Simulation summary

According to G0W0 with spin-orbit coupling, lithium tetrafluoroborate (LiBF4) (No. 82) has a computed band gap of 14.42 eV.
According to DFT-r2SCAN, LaGeSi (No. 187) has a density of 5.76 g/cm³ and a states at Fermi level of 0.74 per eV per atom.
According to DFT-PBEsol, NaLi2BiO4 (No. 65) has a Fröhlich coupling α of the electrons of 2.37, a binding of the electrons' large polaron of 117.9 meV, a Fröhlich coupling α of the holes of 6.55, an electronic permittivity behind the polarons of 4.03, a static permittivity behind the polarons of 42.4 and a mean energy of the longitudinal polar phonons of 48 meV.
At the DFT-PBEsol level, lithium metaborate (LiBO2) (No. 122) shows a volume of 7.2 Å³/atom. As measured, LiBO2 (P21/c) has a volume of 9.26 Å³/atom (diffraction).
According to DFT-r2SCAN, Rb2NbVO6 (No. 20) has a volume of 17.7 Å³/atom.
At the DFT-r2SCAN level, Ag3CuCl4 (No. 215) shows a density of 4.44 g/cm³.
According to DFT-r2SCAN, ThCr2B6 (Immm) has a net moment of 0.00 μB/atom.
According to DFT-r2SCAN, YAuGe (No. 187) has a spin polarisation of the current, negative for the minority spin of 0.0 %.